crystal	space group	system	method	remark	result	measured
Eu₂InBi₅ intermetallic	I4/mmm	-	DFT-PBEsol	not the ground state	lowest zone-centre optic mode frequency (negative when imaginary) 38.28 1/cm	-
CoPt3	Pm-3m	+2% biaxial strain in the (110) plane, other dimensions held	mTASK	-	magnetic moment 0.78 μB per atom	unstrained Co0.25Pt0.75 (Pm-3m): saturation moment per atom 0.61 μB
MnCdNi₂ intermetallic	I4/mmm	-	DFT (LDA)	-	density of states within about 0.4 eV of the Fermi energy 0.466 states/eV per atom; modulus of rigidity (Hill average) 66.43 GPa; VRH-averaged elastic modulus E 177.1 GPa; ω_max(Γ) of the simulation cell 262.8 1/cm; largest local magnetic moment (spin contribution) 3.344 μ_B; magnetocrystalline anisotropy per atom (positive favours an easy axis over an easy plane) 0.003 meV atom⁻¹	-
CrGa3	I4/mmm	-	r2SCAN+rVV10	not the ground state	magnetic moment 0.65 μB per atom	-
BaAs3	P21/c	-	revPBE0	-	lowest photon energy hν with α ≥ 10 μm⁻¹ 2.636 eV; reflectance at 589 nm 30.11 %; index of refraction n for 589 nm light 3.432; imaginary part of the refractive index at 589 nm 0.000; index of refraction n for 193 nm light 2.223; imaginary part of the refractive index at 193 nm 2.347	-
Mn₃Co₅ intermetallic	Pmm2	+4.5% biaxial strain in the (001) plane, other dimensions held	DFT-r2SCAN	-	magnetic moment 2.32 μB per atom	-
Ce₂Co₂TiGeH₂	P4mm	-	DFT-PBEsol	-	average volume per atom 14.4 Å³/atom	-
beryllium mercury sulfide (BeHg₃S₄)	P-43m	at 0.5 GPa	PET-OMat-S (machine-learned potential)	-	average volume per atom 22.9 Å³/atom	-
Ge₆Se₅Te	C2/m	-	PET-OMat-S (machine-learned potential)	-	formation energy -0.18 eV atom⁻¹	-
TaWCo₆ intermetallic	Pmm2	-	rev-vdW-DF2	doubtful: it includes the strain energy of another functional's geometry	formation energy -0.16 eV atom⁻¹	-
chromium iron nitride (Cr₂FeN)	P6₃/mmc	-	DFT (LDA)	-	bulk modulus B0 322 GPa	-
NbCo₄Al₅ intermetallic	P4/mmm	-	PET-OMat-S (machine-learned potential)	without LO-TO splitting	top zone-centre optical mode 391 1/cm	-
NbRuFeIn intermetallic	F-43m	-1.5% biaxial strain in the (001) plane	DFT-HSE06	-	average volume per atom 14.8 Å³/atom	-
Sr2CaLaNi8	R3m	-	DFT-PBEsol	-	computed energy gap 0.00 eV	-
hafnium zirconium selenide (Hf₅ZrSe₃)	R3	-	MS-B86bl	-	density of states within about 0.2 eV of the Fermi energy 0.331 states/eV per atom	-
scandium titanium nitride (Sc₃TiN₄)	P2/c	-	DFT-r2SCAN	-	average volume per atom 10.9 Å³/atom	-
HfZrCN	P4mm	-	DFT-r2SCAN	-	index of refraction n for 589 nm light 1.453; index of refraction n for 193 nm light 2.260; imaginary part of the refractive index at 193 nm 1.755	-
TiFe₄Ir intermetallic	F-43m	spins up-up-down-down	r2SCAN+SOC	-	density of states within about 0.2 eV of the Fermi energy 1.075 states/eV per atom; largest local magnetic moment (spin contribution) 2.083 μ_B; magnitude of the largest atomic orbital magnetic moment 0.059 μ_B	-
AgBiSb₂Te₄	Cmmm	-	MS-PBEl	doubtful: it includes the strain energy of another functional's geometry	relative energy vs. I4/mmm ordering -14.02 meV atom⁻¹	-
Li5PTe	P4/mmm	-	DFT (LDA)	-	average volume per atom 16.2 Å³/atom	-
FeIr₃Ga₂ intermetallic	P4/mmm	+2% biaxial strain in the (110) plane, other dimensions held	DFT-PBEsol	-	density of states within about 0.2 eV of the Fermi energy 0.514 states/eV per atom; spin polarization near EF -50.84 %; largest local magnetic moment (spin contribution) 3.071 μ_B; mean in-plane stress σ∥ (positive = tensile) 10.18 GPa	-
hexagonal SrNiO₃	-	at 9 GPa	DFT-HSE06	doubtful: two programs disagree under PBEsol	reflectance at 589 nm 19.02 %; index of refraction n for 589 nm light 2.547; imaginary part of the refractive index at 589 nm 0.000; imaginary part of the refractive index at 193 nm 1.297	-
barium nickel oxide (BaNiO₂)	P3₁21	-	SevenNet-0 (machine-learned potential)	-	bulk modulus B0 80 GPa	-
CaMgZn₂Al₂ intermetallic	P-3m1	-	SevenNet-0 (machine-learned potential)	-	formation energy -0.22 eV atom⁻¹	-